First-principles data

Formula, Space group, Functional, Largest atomic moment [μB], Magnetisation [T], Lead of parallel spins over the best other order [meV per magnetic atom], experimental value
BaNi2V2O8, "R-3, #148", DFT-PBE, 1.42, 0.00, -96, "ordered moment 1.55 μB (for Ni, at 8 K, by neutron diffraction, on a powder)"